Calculations on Pb2BiTaO6 in P4/mmm (at 3 GPa) with DFT-PBE yield a DOS near EF (about ±0.2 eV) of 0.189 states/eV per atom.

With PW91, we obtain for Ti3Fe5 in Im-3m a DOS near EF (about ±0.2 eV) of 0.631 states/eV per atom, a spin polarization around the Fermi energy of 43.57 % and a maximum atom-resolved spin moment of 2.382 μ_B.

With DFT-PBEsol, we obtain for siderite (iron carbonate) in R-3c, rhombohedral a DOS near EF (about ±0.2 eV) of 0.924 states/eV per atom, a spin polarization around the Fermi energy of -100 % and a maximum atom-resolved spin moment of 3.392 μ_B. Experimentally, FeCO3 (R-3c) has an ordered moment of 5 μB (calcite type, for Fe, neutron diffraction).

Calculations on B2 NiMn (constrained to the NiGa lattice) with DFT-PBE yield a DOS near EF (about ±0.2 eV) of 0.759 states/eV per atom, an average Fermi velocity of 3.263 10⁵ m/s, a spin polarization around the Fermi energy of -63.19 %, a maximum atom-resolved spin moment of 3.524 μ_B, an intraband plasma frequency ωp (isotropic average) of 5.413 eV and a directionally averaged resistivity–mean free path product of 8.150 10⁻¹⁶ Ω m².

With LDA (VWN), we obtain for MoN in P63/mmc (-1.6% biaxial strain in the (0001) plane) a DOS near EF (about ±0.2 eV) of 0.374 states/eV per atom.

With DFT-PBE, we obtain for hexagonal O3 Te1 Ti4 in P-6m2, hexagonal a DOS near EF (about ±0.2 eV) of 0.914 states/eV per atom.

Calculations on tetragonal ordered Ba0.5Sr0.5PbO3 in P4/mmm, tetragonal with rSCAN (remark: doubtful) yield a DOS near EF (about ±0.2 eV) of 0.078 states/eV per atom.

With DFT (LDA), we obtain for orthorhombic N2 Ti1 V1 in Pmm2, orthorhombic (under biaxial strain of +2% in the (010) plane, other dimensions fixed) a DOS near EF (about ±0.2 eV) of 0.796 states/eV per atom, an average Fermi velocity of 2.108 10⁵ m/s, a strain energy of 17.79 meV/atom and a ⟨σ∥⟩ (tension positive) of 15.92 GPa.

Calculations on orthorhombic B4 Fe2 Mo1 in Immm, orthorhombic with DFT-PBEsol yield a DOS near EF (about ±0.2 eV) of 0.530 states/eV per atom, a spin polarization around the Fermi energy of -61.65 % and a maximum atom-resolved spin moment of 0.709 μ_B.

With DFT (LDA), we obtain for a nanosheet of nickel(II) telluride (NiTe) (+2.4% in-plane biaxial strain) a DOS near EF (about ±0.2 eV) of 0.920 states/eV per atom.

Calculations on NaCl-type hafnium carbide with DFT-PBE yield a DOS near EF (about ±0.2 eV) of 0.141 states/eV per atom, a polycrystalline shear modulus in the Voigt-Reuss-Hill approximation of 187.1 GPa, an E_Hill of 445.4 GPa, an elastic stiffness constant C11 of 509.6 GPa, an elastic stiffness constant C12 of 105.2 GPa and an elastic stiffness constant C44 of 177.6 GPa. Experiment gives it a shear modulus of 179 GPa (rock salt), a Young's modulus of 410 GPa (reference value at or below room temperature), a C11 of 500 GPa, a C12 of 114 GPa (B1 NaCl, 298 K) and a C44 of 180 GPa.

With DFT-PBEsol, we obtain for trigonal Ba2 S6 Ti1 V1 in P-3m1, trigonal (under biaxial strain of +2% in the (0001) plane, other dimensions fixed) (remark: doubtful) a DOS near EF (about ±0.2 eV) of 0.362 states/eV per atom and a spin polarization around the Fermi energy of 46.69 %.

With DFT-PBEsol, we obtain for monoclinic ordered Zr0.5Ti0.5Se2 in P2/m, monoclinic (+1.5% biaxial strain parallel to (100)) a DOS near EF (about ±0.2 eV) of 0.150 states/eV per atom.

Calculations on a nanosheet of Nb1 Pd1 S6 Ta1 (+1% in-plane biaxial strain) with AM05 yield a DOS near EF (about ±0.2 eV) of 0.167 states/eV per atom.

Calculations on rhombohedral C2 Sc1 Ta1 in R-3m, rhombohedral (under biaxial strain of +1.6% in the (0001) plane, other dimensions fixed) with DFT (r2SCAN) yield a DOS near EF (about ±0.2 eV) of 0.129 states/eV per atom, a strain energy of 11.35 meV/atom and a ⟨σ∥⟩ (tension positive) of 9.322 GPa.

With DFT-PBE, we obtain for orthorhombic Ge1 Ir1 Pt1 Si1 in Pmn21, orthorhombic (-1% [010] uniaxial strain) a DOS near EF (about ±0.2 eV) of 0.145 states/eV per atom, a strain energy of 1.368 meV/atom and a longitudinal stress in uniaxial tension (+) or compression (−) of -2.809 GPa.

Calculations on hexagonal nickel selenide in P63/mmc, hexagonal with vdW-DF-cx yield a DOS near EF (about ±0.2 eV) of 0.680 states/eV per atom.

Calculations on tetragonal Al5 Co1 Ni4 in P4/mmm, tetragonal (+1% [100] uniaxial strain) with DFT-PBEsol yield a DOS near EF (about ±0.2 eV) of 0.474 states/eV per atom, a strain energy of 0.588 meV/atom and a longitudinal stress in uniaxial tension (+) or compression (−) of 1.443 GPa.

Calculations on tetragonal Ba1 Bi1 La1 in I4/mmm, tetragonal with PBE+D4 yield a DOS near EF (about ±0.2 eV) of 1.255 states/eV per atom.

With DFT (r2SCAN), we obtain for rhombohedral Bi3 Sn3 Th2 in R-3m, rhombohedral (remark: doubtful) a DOS near EF (about ±0.2 eV) of 0.634 states/eV per atom.

With DFT (LDA), we obtain for hexagonal Ca1 Mn1 S3 in P63mc, hexagonal (remark: doubtful) a DOS near EF (about ±0.2 eV) of 0.213 states/eV per atom and a spin polarization around the Fermi energy of -30.79 %.

With DFT-PBE, we obtain for hexagonal tungsten carbide (under biaxial strain of +3% in the (0001) plane, other dimensions fixed) a DOS near EF (about ±0.2 eV) of 0.167 states/eV per atom, an average Fermi velocity of 4.783 10⁵ m/s, a strain energy of 50.49 meV/atom and a ⟨σ∥⟩ (tension positive) of 23.84 GPa.

With DFT-PBE, we obtain for Ba2ZrVS6 in P-3m1 (+1.5% biaxial strain in the (11-20) plane) a DOS near EF (about ±0.2 eV) of 0.412 states/eV per atom, a spin polarization around the Fermi energy of 63.50 %, a maximum atom-resolved spin moment of 0.600 μ_B, a strain energy of 2.662 meV/atom and a ⟨σ∥⟩ (tension positive) of 1.145 GPa.

Calculations on cubic C1 Co3 Sc1 in Pm-3m, cubic with DFT-PBE (remark: doubtful) yield a DOS near EF (about ±0.2 eV) of 0.369 states/eV per atom.

Calculations on orthorhombic Ag1 Au2 Sn1 in Amm2, orthorhombic with DFT (r2SCAN) yield a DOS near EF (about ±0.2 eV) of 0.261 states/eV per atom.

Calculations on tetragonal Al1 Fe1 La2 O6 in P4/mmm, tetragonal (at p = 1.5 GPa) with RPBE yield a DOS near EF (about ±0.2 eV) of 0.290 states/eV per atom and a spin polarization around the Fermi energy of -53.93 %.

With DFT (r2SCAN), we obtain for tetragonal niobium monohydride (NbH) in I4/mmm, tetragonal (under biaxial strain of +1.5% in the (001) plane, other dimensions fixed) a DOS near EF (about ±0.2 eV) of 0.377 states/eV per atom, an average Fermi velocity of 5.934 10⁵ m/s, a strain energy of 5.330 meV/atom and a ⟨σ∥⟩ (tension positive) of 6.052 GPa.

With DFT-PBEsol, we obtain for Hf2ZrTiN4 in Cm (+3% biaxial strain in the (010) plane, other dimensions held) a DOS near EF (about ±0.2 eV) of 0.379 states/eV per atom and a ⟨σ∥⟩ (tension positive) of 17.13 GPa.

With rSCAN, we obtain for cubic Ir1 Si2 in Fm-3m, cubic (+1.2% [001] uniaxial strain) a DOS near EF (about ±0.2 eV) of 0.325 states/eV per atom and an average Fermi velocity of 8.523 10⁵ m/s.

With DFT (r2SCAN), we obtain for tetragonal rhodium dioxide (RhO2) in I41/amd, tetragonal a DOS near EF (about ±0.2 eV) of 0.737 states/eV per atom.

Calculations on tetragonal B1 Hf1 Pt6 Zr1 in P4mm, tetragonal with vdW-DF-cx yield a DOS near EF (about ±0.2 eV) of 0.301 states/eV per atom.

With rev-vdW-DF2, we obtain for hexagonal Cd1 Pb1 Te2 in P-6m2, hexagonal (at p = 3 GPa) a DOS near EF (about ±0.2 eV) of 0.468 states/eV per atom.